First-principles data

- wurtzite HgTe [P63mc]: B3LYP (remark: doubtful: the k-mesh, or the interpolation on it, may be too coarse) computed smallest valence-to-conduction band gap at the same k-point 0.492 eV; vs lab value: HgTe (F-43m): band gap 0 eV (a semimetal, at an unstated temperature)